Computed values

With SevenNet-0 (machine-learned potential), we obtain for Al₃As₅Ga₂ [R3m, rhombohedral] a compression modulus of 64 GPa.

With PET-OMat-S (machine-learned potential), we obtain for C₂NbTi [Imma, orthorhombic] a heat of formation of -0.73 eV atom⁻¹.

With DFT (r2SCAN), we obtain for CdO₆Sn₅ [Cmm2, orthorhombic] (remark: doubtful: the gap is so narrow that the bands may be inverted) an average electron effective mass of 0.61 m_e.

With DFT-PBE, we obtain for GaAlO3 [I4/mcm] a density of 4.926 g/cm3, a mean nearest-neighbour distance of 1.902 Å, an a-axis length of 5.356 Å, a lattice constant c of 6.800 Å and an avg. NN distance at the Ga site (8 neighbors) of 2.386 Å.

With DFT-PBE, we obtain for Ir₂LiNaO₄ [P2/m, monoclinic] (+2.4% biaxial strain in the (010) plane, other dimensions held) a mean nearest-neighbour distance of 2.180 Å, a shortest Ir nearest-neighbour distance of 2.095 Å and a largest Ir–ligand distance in the first coordination shell of 2.124 Å.

With PET-OMat-S (machine-learned potential), we obtain for Fe2RuPd2Ni3 [Pmm2] a Voigt–Reuss–Hill shear modulus of 83.23 GPa and a Hill Young's modulus E_H of 209.6 GPa.

With DFT-PBEsol, we obtain for a 2D sheet of magnesium iodide (+0.8% uniaxial strain in its plane, at right angles to a shortest lattice vector) an elastic strain energy of 0.263 meV/atom and a 2D uniaxial stress σ (positive in tension) of 0.227 N/m.

Calculations on Li3SrAlTe4 [P-43m] (-1% biaxial strain in the (001) plane) with DFT (r2SCAN) yield an average electron effective mass of 0.33 m_e.

Calculations on palladium thiophosphate [P3̄m1, trigonal] with PBE0@PBE yield a calculated band gap E_g of 3.25 eV. In the lab, it shows a band gap of 2.12 eV.

Calculations on HfSi₄Ti₃ [Pmn2₁, orthorhombic] (Pmn21 order with 20% unlike pairs) with LAK yield a density of states N(E) averaged over approximately E_F ± 0.4 eV of 0.331 states/eV per atom.

With r2SCAN+rVV10, we obtain for IPW [P6̄m2, hexagonal] a DOS(E_F) of 0.570 states/eV per atom.

With revPBE, we obtain for Ni₄P₄SrZr [C2/m, monoclinic] (remark: doubtful: it includes the strain energy of another functional's geometry) a heat of formation of -0.77 eV atom⁻¹.

With PET-OMAD-S (machine-learned potential), we obtain for CNTa₂ [Pmmn, orthorhombic] a cell volume per atom of 10.7 Å³/atom.

Calculations on Co₃GePtSi₃ [R3, rhombohedral] (-0.75% biaxial strain in the (11-20) plane) with DFT-PBE yield a cell volume per atom of 12.1 Å³/atom.

Calculations on GeBiGaSe4 [I-4m2] with PET-OMat-S (machine-learned potential) yield a cell volume per atom of 25.4 Å³/atom.

With DFT-PBEsol, we obtain for HfZr3O8 [P-42m] (+1% biaxial strain in the (001) plane) (remark: doubtful: the result may have an error that comes from the set-up or the analysis) a largest Zr–ligand distance in the first coordination shell of 2.348 Å.

With DFT-PBEsol, we obtain for RuCuAl2 [Amm2] (-2% biaxial strain in the (001) plane) an a-axis length of 2.967 Å, a cell parameter along the b axis of 5.834 Å, a lattice constant c of 17.88 Å, a density of 7.036 g/cm3, a mean nearest-neighbour distance of 2.535 Å and a shortest Cu nearest-neighbour distance of 2.562 Å.

Calculations on AlN₂Sc [I4₁/amd, tetragonal] with MACE-MPA-0+D3(BJ) (machine-learned potential) yield a cell volume per atom of 9.8 Å³/atom.

With DFT (LDA), we obtain for As₂Ga₃P [P3m1, trigonal] (remark: without LO-TO splitting) a highest-frequency Γ mode without LO–TO splitting of 364 cm⁻¹.

Calculations on AgScSe₂ [I4₁/amd, tetragonal] with DFT-PBE (remark: doubtful: the gap is so narrow that the bands may be inverted) yield an average electron effective mass of 0.75 m_e.

Calculations on GeO₈Si₂Ti [Immm, orthorhombic] (+1% biaxial strain in the (100) plane) with MACE-MPA-0 (machine-learned potential) yield a cell volume per atom of 9.2 Å³/atom.

Calculations on As₂NbO₆ [Pbca, orthorhombic] with SevenNet-l3i5 (machine-learned potential) yield a Voigt–Reuss–Hill shear modulus of 37.40 GPa, a Hill Young's modulus E_H of 95.13 GPa, a Poisson's ratio from the Hill-averaged bulk and shear moduli of 0.272, a polycrystalline longitudinal sound velocity of 5.245 km/s, a transverse acoustic velocity v_T in polycrystalline form of 2.937 km/s and a θ_D from the mean sound velocity of 399.9 K.

With SevenNet-0 (machine-learned potential), we obtain for FeMnPdPt [Pmmm, orthorhombic] a cell volume per atom of 13.8 Å³/atom.

With DFT (LDA), we obtain for Mg2SnSiN4 [I-4] (+0.75% uniaxial strain along [100]) a wavenumber of the lowest-lying optical phonon at the Brillouin zone centre (negative if imaginary) of 230.5 cm⁻¹.

With DFT (LDA), we obtain for GaInN₂ [R3m, rhombohedral] a cell volume per atom of 13.2 Å³/atom.

With DFT (r2SCAN), we obtain for Rb3Bi [Fm-3m] (at 2 GPa) a hole conductivity effective mass (directional harmonic mean) of 0.824 m_e.

With HSE06@PBE, we obtain for zinc-blende ZnO (+1.6% uniaxial strain along [111], other dimensions held) a calculated band gap E_g of 2.30 eV. In experiments on unstrained ZnO (zinc blende, F-43m), the band gap is 3.27 eV.

With PET-OMat-S (machine-learned potential), we obtain for O₄TiZr [R3̄m, rhombohedral] a cell volume per atom of 10.3 Å³/atom.

Calculations on MoPtS₂Te₂ [P6̄m2, hexagonal] with DFT (LDA) yield a calculated band gap E_g of 0.00 eV.

Calculations on Fe2CoNi3B6 [Amm2] (-1.5% biaxial strain in the (010) plane) with revTPSS yield a density of states N(E) averaged over approximately E_F ± 0.4 eV of 0.425 states/eV per atom, a spin polarization near the Fermi level of -8.37 % and a largest on-site spin moment of 1.232 μ_B.

Calculations on MgZn3O4 [Pm] (+0.75% biaxial strain in the (010) plane) with PBEsol+D3 yield a hole conductivity effective mass (directional harmonic mean) of 0.630 m_e.

Calculations on CdTe₂Zn [Pmn2₁, orthorhombic] (+1% biaxial strain in the (001) plane) with PBE+D3 yield a cell volume per atom of 31.6 Å³/atom.